Simulation summary

According to HSE06, the (110) silicon surface (space group Ia-3, #206) (hydrogen-terminated film, 4.7 Å thick) has a calculated band gap of 2.8 eV. When bulk Si (BC8, Ia-3) is measured, the band gap is 0.03 eV (direct).
According to HISS, the (010) Na₅InO₄ surface (space group Pmmn, #59) (15.2 Å thick film) has a calculated band gap of 3.4 eV.
According to LDA, BaCaSnAsP (space group Cmc2₁, #36) has a calculated band gap of 0.3 eV.
According to HSE06, the (001) SrCuMnTe₃ surface (space group P2₁/m, #11) (9.0 Å thick film) has a calculated band gap of 0.0 eV.
According to HSE06, the (010) thallium(III) fluoride surface (space group Pnma, #62) (3.5 Å thick film) has a calculated band gap of 4.3 eV.
According to HSE06, the (110) surface of NiCuAl2 (space group Fm-3m) (8.2 Å film) has a calculated band gap of 0.0 eV.
According to r2SCAN, Ca₃SiO (space group Pm-3m, #221) has a calculated band gap of 0.2 eV. As measured, Ca3SiO (Pnma) has a band gap of 0.87 eV (powder, diffuse reflectance).
At the HISS level, a nanosheet of tin monosulfide (space group Cmc2₁, #36) (3-layer-thick film) shows a calculated band gap of 2.0 eV. Experiment gives SnS (Pnma) an optical gap of 1.41 eV (film, 4 layers, 1.8 nm, optical absorbance).